At the CAM-B3LYP level, a copper-for-silver substitution in AgNCO (Cmcm) (Cu doping level: 12.5%) shows a theoretical widest band gap in the vicinity of the Fermi level of 6.403 eV and a theoretical energy separation between the highest filled and lowest empty states of 6.403 eV. When undoped AgNCO (Cmcm) is measured, the optical gap is 4.0 eV (optical). At the DFT-r2SCAN level, a neutral vacant yttrium site in YScInN<sub>3</sub> (P2/m) (cell size N<sub>atoms</sub> = 24) shows a theoretical widest band gap in the vicinity of the Fermi level of 1.221 eV and a theoretical energy separation between the highest filled and lowest empty states of 0.000 eV. According to DFT-HSE06, neutral hydrogen at an interstitial site in RaB<sub>2</sub>PbO<sub>6</sub> (R-3) (cell size N<sub>atoms</sub> = 40) has a theoretical widest band gap in the vicinity of the Fermi level of 3.374 eV, a theoretical energy separation between the highest filled and lowest empty states of 3.374 eV and a net spin magnetization integrated over the cell of 1 μB. At the r²SCAN+rVV10 level, Li<sub>2</sub>MgCoF<sub>6</sub> (R3) shows a theoretical widest band gap in the vicinity of the Fermi level of 1.974 eV and a theoretical energy separation between the highest filled and lowest empty states of 1.974 eV. According to DFT-HSE06, Li2Cu2TeO6 (C2/m) has a theoretical widest band gap in the vicinity of the Fermi level of 3.877 eV, a theoretical energy separation between the highest filled and lowest empty states of 3.877 eV and a largest local spin magnetic moment μ<sub>spin</sub> of 0.738 μB. According to RS-DDH, a zinc-for-aluminum substitution in double perovskite strontium aluminum tantalate (Fm-3m) (1-in-4 replacement) (remark: doubtful: the run may have ended in a false, metastable or unconverged electronic or spin state) has a theoretical widest band gap in the vicinity of the Fermi level of 4.597 eV and a theoretical energy separation between the highest filled and lowest empty states of 0.000 eV. At the DFT (LDA) level, neutral gallium on the arsenic site in Ga<sub>2</sub>PAs (P-4m2) (cell size N<sub>atoms</sub> = 32) (remark: doubtful) shows a theoretical widest band gap in the vicinity of the Fermi level of 0.314 eV. Experiment gives undoped GaP0.5As0.5 (alloy, F-43m) a band gap of 2.05 eV. At the WC level, neutral silver on the aluminum site in AgAlSnTe<sub>4</sub> (I-4) (cell size N<sub>atoms</sub> = 35) shows a theoretical widest band gap in the vicinity of the Fermi level of 0.268 eV and a theoretical energy separation between the highest filled and lowest empty states of 0.000 eV. At the r²SCAN50 level, Cu<sub>2</sub>TlInS<sub>4</sub> (I-4) (remark: doubtful) shows a theoretical widest band gap in the vicinity of the Fermi level of 3.064 eV. According to DFT-r2SCAN, In<sub>2</sub>PAs (Pm) has a theoretical widest band gap in the vicinity of the Fermi level of 0.518 eV and a theoretical energy separation between the highest filled and lowest empty states of 0.518 eV. At the DFT-r2SCAN level, BaLaCuSe<sub>3</sub> (Pnma) shows a theoretical widest band gap in the vicinity of the Fermi level of 1.433 eV and a theoretical energy separation between the highest filled and lowest empty states of 1.433 eV. At the TASK level, neutral silicon on the aluminum site in KAlSiO<sub>4</sub> (I-4) (cell size N<sub>atoms</sub> = 28) shows a theoretical widest band gap in the vicinity of the Fermi level of 7.176 eV and a theoretical energy separation between the highest filled and lowest empty states of 0.000 eV. At the DFT-r2SCAN level, neutral titanium on the germanium site (5-fold site) in ZrTiGe<sub>2</sub>O<sub>8</sub> (Cm) (cell size N<sub>atoms</sub> = 36) shows a theoretical widest band gap in the vicinity of the Fermi level of 3.478 eV and a theoretical energy separation between the highest filled and lowest empty states of 3.478 eV. According to DFT-r2SCAN, a silver-for-mercury substitution (site 2 of 3) in Hg<sub>3</sub>Zn<sub>3</sub>S<sub>4</sub>Se<sub>2</sub> (Cm) (1-in-9 replacement) has a theoretical widest band gap in the vicinity of the Fermi level of 0.698 eV and a theoretical energy separation between the highest filled and lowest empty states of 0.000 eV. At the DFT-HSE06 level, an oxygen-for-nitrogen substitution (site 3 of 6) in ScAl<sub>2</sub>B<sub>3</sub>N<sub>6</sub> (Cm) (O doping level: 8.33%) shows a theoretical widest band gap in the vicinity of the Fermi level of 1.618 eV, a theoretical energy separation between the highest filled and lowest empty states of 1.216 eV, a net spin magnetization integrated over the cell of 1 μB and a largest local spin magnetic moment μ<sub>spin</sub> of 0.234 μB. At the HSE06+D3(BJ) level, a cadmium-for-silver substitution in AgSe<sub>2</sub>O<sub>5</sub> (P-1) (1-in-4 replacement) shows a theoretical widest band gap in the vicinity of the Fermi level of 1.653 eV, a theoretical energy separation between the highest filled and lowest empty states of 1.452 eV, a net spin magnetization integrated over the cell of 1 μB and a largest local spin magnetic moment μ<sub>spin</sub> of 0.490 μB. At the DFT-HSE06 level, neutral manganese on the bromine site in K<sub>4</sub>MnBr<sub>6</sub> (R-3c) (cell size N<sub>atoms</sub> = 44) shows a theoretical widest band gap in the vicinity of the Fermi level of 1.603 eV, a theoretical energy separation between the highest filled and lowest empty states of 1.335 eV, a net spin magnetization integrated over the cell of 24 μB and a largest local spin magnetic moment μ<sub>spin</sub> of 4.675 μB. According to DFT-PBEsol, CdZn<sub>5</sub>Se<sub>6</sub> (C222) (remark: doubtful: it relaxed to a cell whose proportions differ from the given one's by over 8%) has a theoretical widest band gap in the vicinity of the Fermi level of 1.052 eV and a theoretical energy separation between the highest filled and lowest empty states of 1.052 eV. As measured, CdZn5Se6 (alloy, F-43m) has a band gap of 2.43 eV (295 K, free-exciton photoluminescence). At the HISS level, neutral phosphorus on the arsenic site (site 2 of 2) in Ga<sub>4</sub>PAs<sub>3</sub> (P-4m2) (cell size N<sub>atoms</sub> = 32) shows a theoretical widest band gap in the vicinity of the Fermi level of 2.095 eV and a theoretical energy separation between the highest filled and lowest empty states of 2.095 eV. Measurements on Ga4PAs3 (alloy, F-43m) find a band gap of 1.72 eV (film, photoluminescence). At the PBEsol0+SOC level, B substituting for Cu in stannite Cu2HgGeS4 (I-42m) (1 in 8) shows a theoretical widest band gap in the vicinity of the Fermi level of 1.769 eV and a theoretical energy separation between the highest filled and lowest empty states of 1.769 eV. In experiments on undoped Cu2HgGeS4 (high-temperature orthorhombic, Pmn21), the band gap is 1.6 eV. At the DD-r²SCANH level, neutral interstitial sulfur in LaAuS<sub>2</sub> (Pc) (cell size N<sub>atoms</sub> = 32) shows a theoretical widest band gap in the vicinity of the Fermi level of 3.104 eV and a theoretical energy separation between the highest filled and lowest empty states of 3.104 eV. According to DFT-HSE06, the O_{i}^0 defect in orthorhombic Nb2BiCsO7 (#26) (44-atom cell) has a theoretical widest band gap in the vicinity of the Fermi level of 3.781 eV and a theoretical energy separation between the highest filled and lowest empty states of 3.781 eV. According to GW (G₀W₀@PBEsol), Pt substituting for Zr in ZrO2 (P42/nmc) (1 in 16) has a theoretical widest band gap in the vicinity of the Fermi level of 3.905 eV and a theoretical energy separation between the highest filled and lowest empty states of 3.905 eV. When undoped ZrO2 (tetragonal, P42/nmc) is measured, the band gap is 5.8 eV. At the LDA+U level, Li<sub>3</sub>UO<sub>4</sub> (I4/mmm) (remark: doubtful) shows a theoretical widest band gap in the vicinity of the Fermi level of 3.234 eV.